{"compound": "hexagonal manganese selenide MnSe", "space_group": "P63mc", "method": "PBE", "mean atomic volume [Å^3/atom]": 24.6, "experiment": "volume = 24.70 Å³/atom (diffraction)"}
{"compound": "tetragonal KH4Cl5", "space_group": "I41md", "method": "r²SCAN+rVV10", "mean atomic volume [Å^3/atom]": 23.6}